Calculated properties

Task: estimate the SG4 result for monoclinic Ba₂CN₂BrCl [Cm, no. 8].
Answer: bulk modulus K 36 GPa

In experiments on unstrained ZnTe (F-43m), the highest zone-centre phonon is 176.8 cm⁻¹ (inelastic neutron scattering at room temperature).
Q: What does DFT-HSE06 give for ZnTe [P6422] (+2.25% uniaxial strain along [0001]) (remark: without LO-TO splitting)?
A: The highest optical phonon frequency at Γ is 184 cm^-1.

Task: estimate the vdW-DF-cx result for orthorhombic oxygen (O) [Cmcm, no. 63] (at 1.5 GPa).
Answer: lowest optical-branch frequency at the BZ center (negative for an imaginary mode) 116.2 cm^-1

Q: What does DFT (LDA) give for tetragonal Zr₂FeRh [P4/mmm, no. 123]?
A: The N(E) within ~0.2 eV of E_F is 0.771 states/eV per atom, the average Fermi velocity is 3.805 10⁵ m/s, the spin polarization around the Fermi energy is 25.81 % and the largest local spin magnetic moment μ_spin is 0.894 Bohr magnetons.

Task: estimate the DFT (LDA) result for BaPbW2O8 [I-4m2] (remark: doubtful: it includes the strain energy of another functional's geometry).
Answer: ΔE_f -2.51 eV/atom

Task: estimate the DFT-r2SCAN result for tetragonal ZrVSn [I4/mmm, no. 139].
Answer: atomic volume 19.6 A^3/atom

Task: estimate the DFT-PBEsol result for ZnV2O4 [Fd-3m] (remark: not the ground state).
Answer: magnetization M 0.55 Bohr magnetons per atom

In experiments on unstrained MnCoNiSn (F-43m), the saturation moment per atom is 1.2 μB (5 K, magnetisation isotherm to 50 kOe).
Task: estimate the DFT-r2SCAN result for quaternary Heusler MnCoNiSn [F-43m, no. 216] (+1% biaxial strain in the (001) plane).
Answer: magnetization M 1.49 Bohr magnetons per atom

Task: estimate the DFT-r2SCAN result for YInS3 [Pnma].
Answer: lattice parameter a 7.061 Å, b lattice parameter 9.670 Å, unit-cell edge length c 6.480 Å, ρ 4.502 g/cm3, average nearest-neighbour interatomic distance 2.601 Å and average distance from Y to its 6 nearest neighbors 2.809 Å

Q: What does MS-PBEl give for Hf2Nb2C3N [Pmmm]?
A: The atomic volume is 11.7 A^3/atom.

Q: What does DFT-PBEsol give for orthorhombic Cs₂KNaOI₂ [Immm, no. 71]?
A: The atomic volume is 36.6 A^3/atom.

Q: What does DFT-PBEsol give for monoclinic AgP₃O₆ [P2/m, no. 10]?
A: The atomic volume is 14.2 A^3/atom.

Q: What does WC give for TiTa2CN2 [P-3m1]?
A: The N(E) within ~0.2 eV of E_F is 0.420 states/eV per atom.

Task: estimate the r2SCAN+SOC result for AuSn2Sb [C2/m].
Answer: N(E) within ~0.4 eV of E_F 0.421 states/eV per atom

Q: What does HISS give for trigonal SiSn [P3m1, no. 156]?
A: The N(E) within ~0.2 eV of E_F is 0.111 states/eV per atom.

Task: estimate the SCAN result for NbCoSi [P-62m] (remark: doubtful: it includes the strain energy of another functional's geometry).
Answer: ΔE_f -0.59 eV/atom

Q: What does DFT-PBEsol give for Sr2CaAu [Amm2]?
A: The bulk modulus K is 22 GPa.

Q: What does DFT-HSE06 give for PtPdAgZn [Pmmm]?
A: The theoretical electronic band gap is 0.00 eV.

Q: What does Hartree-Fock give for tetragonal SrGaAlS₄ [P4/nbm, no. 125]?
A: The theoretical direct gap E_g,dir is 10.59 eV.

Task: estimate the r2SCAN+SOC result for InGa2 [I4/mmm] (on the lattice of InSn2) (remark: doubtful).
Answer: N(E) within ~0.2 eV of E_F 0.543 states/eV per atom and average Fermi velocity 8.896 10⁵ m/s

Q: What does PET-OMAD-S+D3(BJ) (machine-learned potential) give for tetragonal tristrontium aluminate (Sr₃Al₂O₆) [I4/mmm, no. 139] (-0.8% biaxial strain in the (001) plane)?
A: The atomic volume is 12.3 A^3/atom.

Task: estimate the DFT (LDA) result for cubic Ra₂YPO₆ [Fm-3m, no. 225] (remark: doubtful).
Answer: electron band mass 1.23 m_e

Task: estimate the DFT-PBEsol result for orthorhombic Al₃InAsBi₃ [Pmm2, no. 25].
Answer: atomic volume 30.9 A^3/atom

Q: What does PET-MAD-S 1.6 (machine-learned potential) give for Ga2Al3P2Sb3 [R3m]?
A: The elastic constant C44 is 30.45 GPa, the Poisson's ratio from the Hill-averaged bulk and shear moduli is 0.264, the estimated Vickers hardness (empirical correlation) is 5.117 GPa, the polycrystalline longitudinal sound velocity is 5.005 km s⁻¹, the transverse sound velocity v_t of the polycrystalline aggregate is 2.833 km s⁻¹ and the Debye temperature (elastic) is 318.8 K.